We ran DFT-r2SCAN on stannite-type Cu2HgSiTe4 and found that its unit cell dimension a is 6.151 angstrom, its lattice constant c is 11.85 angstrom, its mass density is 6.419 g cm⁻³ and its nearest-neighbor distance averaged over all atoms is 2.596 angstrom. In experiments on it, a = 6.092, c = 11.831 Å (tetragonal) and the density is 6.5416 g/cm³ (tetragonal, calculated from X-ray cell).

When monoclinic Li2MnF5 in #15 (+2% uniaxial deformation along [010]) is calculated with DFT-PBEsol (remark: not the ground state), the unit cell dimension a is 9.921 angstrom, the b is 5.058 angstrom, the lattice constant c is 7.349 angstrom, the mass density is 3.199 g cm⁻³, the nearest-neighbor distance averaged over all atoms is 1.879 angstrom and the d_min(F–first shell) is 1.843 angstrom. As measured, Li2MnF5 (C2/c) has a = 10.016, b = 4.948, c = 7.408 Å (on the paper's own axes).

We ran PBE+U on NaTi6Mn2O13 in R-3 and found that its unit cell dimension a is 7.959 angstrom and its lattice constant c is 14.23 angstrom.

We ran DFT-PBE on tetragonal Pb2SnNbO6 in #123 (9 GPa) and found that its unit cell dimension a is 4.054 angstrom, its lattice constant c is 8.085 angstrom, its mass density is 9.023 g cm⁻³, its nearest-neighbor distance averaged over all atoms is 2.173 angstrom and its mean bond length between the Sn site and its 6 nearest neighbours is 2.043 angstrom.

We ran DFT-PBE on orthorhombic ordered In0.5Al0.5P0.5Sb0.5 in #25 (-1% (001) biaxial strain) and found that its unit cell dimension a is 4.204 angstrom, its b is 4.272 angstrom, its lattice constant c is 6.133 angstrom, its mass density is 4.441 g cm⁻³, its nearest-neighbor distance averaged over all atoms is 2.538 angstrom and its d_min(Sb–first shell) is 2.647 angstrom.

We ran DFT-PBE on hexagonal Ni6GaSn in #187 (+3.6% (0001) biaxial strain) and found that its unit cell dimension a is 5.402 angstrom, its lattice constant c is 4.057 angstrom, its mass density is 8.757 g cm⁻³, its nearest-neighbor distance averaged over all atoms is 2.543 angstrom, its d_min(Ni–first shell) is 2.527 angstrom and its longest center-to-vertex distance in the Ni coordination polyhedron is 2.865 angstrom.

When AgInAsCl in P3m1 is calculated with DFT-r2SCAN, the unit cell dimension a is 4.286 angstrom, the lattice constant c is 7.063 angstrom, the mass density is 4.922 g cm⁻³, the nearest-neighbor distance averaged over all atoms is 2.556 angstrom, the d_min(Ag–first shell) is 2.512 angstrom and the longest center-to-vertex distance in the Ag coordination polyhedron is 2.745 angstrom.

We ran DFT (LDA) on hexagonal close-packed La and found that its unit cell dimension a is 3.566 angstrom, its lattice constant c is 5.915 angstrom, its mass density is 7.082 g cm⁻³, its nearest-neighbor distance averaged over all atoms is 3.566 angstrom, its d_min(La–first shell) is 3.566 angstrom and its longest center-to-vertex distance in the La coordination polyhedron is 3.604 angstrom. As measured, La (hexagonal, P63/mmc) has a density of 6.145 g/cm³ (293 K).

We ran DFT-r2SCAN on monoclinic ordered Zr0.75Ti0.25PtSi in #6 and found that its unit cell dimension a is 6.570 angstrom, its b is 3.883 angstrom, its lattice constant c is 7.513 angstrom, its mass density is 10.52 g cm⁻³, its nearest-neighbor distance averaged over all atoms is 2.546 angstrom and its lattice angle β of the conventional cell is 90.17 degrees.

We ran DFT-r2SCAN on trigonal ZrNb5CN5 in #156 (+3% uniaxial deformation along [11-20]) and found that its unit cell dimension a is 3.024 angstrom, its lattice constant c is 16.58 angstrom, its mass density is 7.915 g cm⁻³, its nearest-neighbor distance averaged over all atoms is 2.193 angstrom, its d_min(Nb–first shell) is 2.151 angstrom and its longest center-to-vertex distance in the Nb coordination polyhedron is 2.308 angstrom.

When hexagonal Ni2Ge in #194 (5 GPa) is calculated with DFT-PBE, the unit cell dimension a is 3.997 angstrom, the lattice constant c is 5.040 angstrom, the mass density is 9.052 g cm⁻³, the nearest-neighbor distance averaged over all atoms is 2.378 angstrom, the d_min(Ge–first shell) is 2.307 angstrom and the longest center-to-vertex distance in the Ge coordination polyhedron is 2.629 angstrom. In the lab, Ni2Ge (NiAs type, P63/mmc) at ambient pressure shows a = 3.95, c = 5.04 Å.

When orthorhombic YRe2Fe10 in #71 is calculated with DFT-PBE, the unit cell dimension a is 4.689 angstrom, the b is 8.449 angstrom and the lattice constant c is 8.614 angstrom.

We ran DFT-PBEsol on rhombohedral ordered GaP0.2As0.8 in #160 (+0.5% (0001) biaxial strain) and found that its unit cell dimension a is 3.991 angstrom, its lattice constant c is 48.51 angstrom, its mass density is 5.056 g cm⁻³, its nearest-neighbor distance averaged over all atoms is 2.426 angstrom, its d_min(P–first shell) is 2.359 angstrom and its longest center-to-vertex distance in the P coordination polyhedron is 2.416 angstrom.

We ran DFT-r2SCAN on trigonal LaYSc2O6 in #164 and found that its unit cell dimension a is 3.665 angstrom, its lattice constant c is 12.32 angstrom, its mass density is 4.793 g cm⁻³ and its nearest-neighbor distance averaged over all atoms is 2.118 angstrom.

We ran DFT-PBEsol on orthorhombic Pb2TiSnO6 in #38 and found that its unit cell dimension a is 3.995 angstrom, its b is 7.966 angstrom, its lattice constant c is 8.236 angstrom, its mass density is 8.578 g cm⁻³ and its nearest-neighbor distance averaged over all atoms is 2.045 angstrom.

We ran PBE+D3(BJ) on monoclinic ordered In0.75Ga0.25Se in #6 (-1.2% uniaxial deformation along [100]) and found that its unit cell dimension a is 6.800 angstrom, its b is 3.977 angstrom, its lattice constant c is 16.52 angstrom, its mass density is 5.427 g cm⁻³, its nearest-neighbor distance averaged over all atoms is 2.584 angstrom and its d_min(Se–first shell) is 2.478 angstrom.